Simulation summary

PET-OMat-S (machine-learned potential) run on Ni4GeSi3 (R3), -2.25% biaxial strain in the (10-10) plane finished: volume = 11.7 Å³ per atom
PBE run on TaBiV2O10 (P4) finished: volume = 14.1 Å³ per atom
HSE06@PBE run on rhombohedral Ba4PdO6 (R-3c), (10-10) in-plane biaxial strain of +0.8% finished: computed smallest direct gap = 2.891 eV
PBE run on Hf4N4Cl3Br, nanosheet (remark: doubtful) finished: ionization potential = 6.16 eV
EAM (force field) run on tetragonal Fe2Au3Ni3 (P-4m2) (remark: without LO-TO splitting) finished: top optical phonon = 224 cm⁻¹
mBJ run on orthorhombic Ag2SO4 (Fddd), (100) in-plane biaxial strain of -1% (remark: doubtful) finished: hole mass (harmonic mean over directions) = 1.937 m_e
PBE run on Pt6SnGeSi (P-6) finished: lattice constant a = 6.785 Å, lattice constant c = 3.669 Å, density = 15.78 g/cm³, mean distance to the nearest neighbour = 2.532 Å
PBE run on rock-salt HfN (Fm-3m) finished: volume = 11.7 Å³ per atom [measured: volume 11.53 Å³/atom (diffraction)]
SevenNet-0 (machine-learned potential) run on SrAl2HfO6 (R32), at 4.5 GPa finished: volume = 10.2 Å³ per atom
PBE run on tetragonal HfSnSi2O8 (I-4m2) finished: hole mass (harmonic mean over directions) = 2.428 m_e
PBE+D3(BJ) run on 2H-WSe2 (P63/mmc), (0001) in-plane biaxial strain of -4.5% finished: static permittivity = 13.8 [measured: unstrained WSe2 (P63/mmc): static permittivity 9 (along c)]
PET-OMAD-S (machine-learned potential) run on trigonal Al5InN6 (P31m), (0001) in-plane biaxial strain of -3% finished: energy relative to the unstrained cell = 26.48 meV/atom, mean in-plane stress, positive in tension = -13.24 GPa
PBE run on Tl2MnCoBr6 (P-3m1), +2.25% biaxial strain in the (0001) plane, other dimensions held finished: mean distance to the nearest neighbour = 2.775 Å, shortest distance from Tl to its first shell of neighbours = 3.419 Å, longest distance from Tl to its first shell of neighbours = 3.855 Å
PBEsol run on tetragonal PtNi4Ti5 (P4/mmm), lattice parameters set to PtNi4Al5 values finished: density of states within about 0.2 eV of the Fermi level = 1.257 states/eV per atom
PBE run on monoclinic NiFe (Cm), (001) in-plane biaxial strain of -1% finished: volume = 11.2 Å³ per atom [measured: unstrained NiFe (P4/mmm): volume 11.49 Å³/atom (diffraction)]
PBEsol run on In3ScO6 (R3), -1.5% biaxial strain in the (0001) plane finished: volume = 12.3 Å³ per atom
PBE run on ReSTe (P-6m2) finished: density of states at the Fermi level = 0.787 states/eV per atom, spin polarisation near the Fermi level = 13.42 %, largest spin moment on one atom = 0.356 μB
PBE run on cubic BaZrO3 (Pm-3m), at 1.5 GPa (remark: without LO-TO splitting) finished: top optical phonon = 487 cm⁻¹ [measured: BaZrO3 (cubic perovskite, Pm-3m) at ambient pressure: highest zone-centre phonon 516 cm⁻¹ (single crystal, infrared reflectivity with Kramers-Kronig analysis)]
GLLB-SC run on M'-YTaO4 finished: hole mass (harmonic mean over directions) = 2.179 m_e
PBE+rVV10L run on antifluorite Mg2Sn (Fm-3m) finished: lowest optical phonon at the zone centre (negative if imaginary) = 187.0 cm⁻¹
PBE run on MnAu2 (I4/mmm) finished: net moment = 1.35 μB per atom [measured: saturation moment per atom 1.16 μB (tetragonal, in a saturating field, field-induced ferromagnetic state, extrapolated to infinite field and 0 K, magnetization)]
MACE-MPA-0 (machine-learned potential) run on trigonal CuZnO2 (P3m1) finished: volume = 12.1 Å³ per atom
PET-OMAD-S (machine-learned potential) run on cubic HfW (Pm-3m), (110) in-plane biaxial strain of +2.4% finished: lowest optical phonon at the zone centre (negative if imaginary) = 153.8 cm⁻¹
PBEsol run on rhombohedral InVO3 (R3c), -3.6% uniaxial strain parallel to [0001] finished: density of states within about 0.2 eV of the Fermi level = 0.579 states/eV per atom, spin polarisation near the Fermi level = 94.66 %, largest spin moment on one atom = 1.423 μB, energy relative to the unstrained cell = 4.653 meV/atom, uniaxial stress, positive in tension = -3.554 GPa